Measurements on Co (phase not stated) find a saturation moment per atom of 1.72 μB (saturation, low temperature). According to DFT-r2SCAN, dhcp cobalt metal has a magnetic moment of 1.79 Bohr magnetons per atom.
According to DFT-PBEsol, Ag3Cu2NiBi2 in #160 (constrained to the Ag3Cu2NiSn2 lattice) has a theoretical VBM–CBM gap of 0.00 eV.
According to DFT-PBEsol, Cu2WS5 in #12 has a N(E) within ~0.4 eV of EF of 0.446 states/eV per atom.
At the DFT-HSE06 level, L10 TiRh (+4.5% shear, axes [100] and [001]) shows a N(E) within ~0.2 eV of EF of 0.737 states/eV per atom.
According to DFT-PBEsol, TaNbW2 in Pmmm (+3% biaxial strain in the (001) plane) has an atomic volume of 16.9 Å³/atom.
At the DFT-HSE06 level, Ru2N in #141 (remark: doubtful: it includes the strain energy of another functional's geometry) shows a ΔEf of 0.56 eV per atom.
According to DFT-PBEsol, RaMgSbH in #156 has a wavenumber of the lowest-lying optical phonon at the Brillouin zone centre (negative if imaginary) of 80.89 cm^-1.
According to MS-PBEl, ZrCr2SiC4 in #156 has a theoretical VBM–CBM gap of 0.00 eV.
According to WC, In2S2Te in #71 (remark: without LO-TO splitting) has a highest phonon wavenumber at q = 0 (without LO–TO splitting) of 285 cm^-1.
According to DFT-r2SCAN, ordered Hg0.25Zn0.75S0.75Te0.25 in #160 (ε_biax = -0.8% in the (0001) plane) has a lattice parameter a of 3.949 angstrom, a cell length c of 40.50 angstrom, a mass density of 5.651 g/cm³, an average nearest-neighbor distance of 2.407 angstrom, a d_min(Zn–first shell) of 2.336 angstrom and a maximum first-shell bond length around zinc of 2.639 angstrom.
According to DFT-PBEsol, CsO2Cl in Cmcm (+3% biaxial strain in the (100) plane, other dimensions held) has a hole effective mass (harmonic mean over directions) of 2.172 m0, a strain energy Es of 3.009 meV per atom and an average in-plane stress (tensile positive) of 0.827 GPa.
At the DFT-r2SCAN level, Mo3RuIrPt in #38 (under 12 GPa) shows a lattice parameter a of 8.848 angstrom, a cell parameter along the b axis of 2.726 angstrom, a cell length c of 14.27 angstrom, a mass density of 14.98 g/cm³, an average nearest-neighbor distance of 2.697 angstrom and a d_min(Pt–first shell) of 2.718 angstrom.
In experiments on Ta3O8 (Pmma), the volume is 13.02 Å³/atom (diffraction). At the DFT-PBEsol level, Ta3O8 in #51 shows an atomic volume of 13.4 Å³/atom.
At the MACE-MPA-0 (machine-learned potential) level, SrPtIn6 in #123 shows an elastic constant C44 of 16.93 GPa, a Poisson's ratio (Voigt–Reuss–Hill average) of 0.333, a longitudinal wave speed cL in a polycrystal of 3.084 km s⁻¹, a S-wave velocity of the polycrystalline material of 1.542 km s⁻¹ and a θD from elastic constants of 171.8 K.
According to AM05, NbOF2 in #123 has a N(E) within ~0.4 eV of EF of 0.468 states/eV per atom.
At the DFT-PBEsol level, Ag2CdGeS4 in #121 shows a K0 of 67 GPa.